Simulation summary

Al<sub>2</sub>CuO<sub>14</sub>P<sub>4</sub> in P2<sub>1</sub>/c, #14 by DFT-r2SCAN => bulk modulus 79 GPa
N<sub>3</sub>Zr<sub>4</sub> in C2/m, #12 by DFT-r2SCAN => bulk modulus 211 GPa
Sb<sub>4</sub>TaV<sub>4</sub> in I4/m, #87 by DFT-r2SCAN => bulk modulus 54 GPa
CdAs<sub>2</sub>O<sub>6</sub> (cadmium metaarsenate) in P-31m, #162 by DFT-r2SCAN => bulk modulus 152 GPa
Ba2InGe in P21/m by DFT-r2SCAN => bulk modulus 28 GPa
Al<sub>2</sub>Cu<sub>3</sub>Pd<sub>3</sub> in Pmmm, #47 by DFT-r2SCAN => bulk modulus 169 GPa
La3SbS2 in Immm by r2SCAN+rVV10 => bulk modulus 73 GPa
Sr3Ta2O7 in I4/mmm by DFT-r2SCAN => bulk modulus 164 GPa
P (phosphorus) in P-3m1, #164 by r2SCAN+rVV10 => bulk modulus 34 GPa [experiment: P (A17 orthorhombic, Cmce): bulk modulus = 29.8 GPa (300 K, high-pressure powder XRD in diamond anvil cell)]
Pd<sub>4</sub>Th<sub>3</sub> in R-3, #148 by DFT-r2SCAN => bulk modulus 110 GPa
Au<sub>5</sub>GeMg<sub>4</sub> in P4/mmm, #123 by DFT-r2SCAN => bulk modulus 95 GPa
CuBS2 in P21 by DFT-r2SCAN => bulk modulus 65 GPa
TiAl (titanium aluminide) in Pnma, #62 by DFT-r2SCAN => bulk modulus 115 GPa [experiment: TiAl (γ, P4/mmm): bulk modulus = 111 GPa]
DyCo(CN)6·4H2O in Cmcm by r2SCAN+rVV10 => bulk modulus 44 GPa
CaNiSc4O8 in R3m by r2SCAN+U => bulk modulus 153 GPa
Al<sub>2</sub>Ti<sub>3</sub>Zn in Cmmm, #65 by DFT-r2SCAN => bulk modulus 114 GPa
CdI<sub>6</sub>In<sub>4</sub> in P4/mnc, #128 by r2SCAN+rVV10 => bulk modulus 19 GPa
Co3O2F4 in P21/c by r2SCAN+U => bulk modulus 140 GPa
IrTeSe2 in P1 by DFT-r2SCAN => bulk modulus 54 GPa
DyInPd in P-62m, #189 by DFT-r2SCAN => bulk modulus 97 GPa
Ga3AsTeSe2 in Cm by r2SCAN+rVV10 => bulk modulus 45 GPa
AgCrF6 in P-1 by r2SCAN+U+rVV10 => bulk modulus 41 GPa
Ge<sub>3</sub>In<sub>6</sub>Ni<sub>5</sub>Y<sub>7</sub> in P-6, #174 by DFT-r2SCAN => bulk modulus 88 GPa
As<sub>2</sub>Ni<sub>6</sub>Sr in P4/mmm, #123 by DFT-r2SCAN => bulk modulus 92 GPa
AgGaSn3 in C2/m by DFT-r2SCAN => bulk modulus 49 GPa
AlNb<sub>5</sub>W<sub>4</sub> in P4/mmm, #123 by DFT-r2SCAN => bulk modulus 218 GPa
KNiIO<sub>6</sub> (potassium nickel(IV) periodate) in P312, #149 by DFT-r2SCAN => bulk modulus 63 GPa
AgAsB<sub>2</sub>O<sub>6</sub> in C2/c, #15 by r2SCAN+rVV10 => bulk modulus 45 GPa
CoFeGaNb in F-43m, #216 by DFT-r2SCAN => bulk modulus 176 GPa
H-lanthanum borate by DFT-r2SCAN => bulk modulus 111 GPa
C<sub>35</sub>H<sub>24</sub>N<sub>2</sub>O<sub>14</sub>Rh<sub>2</sub> in P-1, #2 by r2SCAN+rVV10 => bulk modulus 13 GPa
Sr8CoMn2N8 in C2/m by DFT-r2SCAN => bulk modulus 67 GPa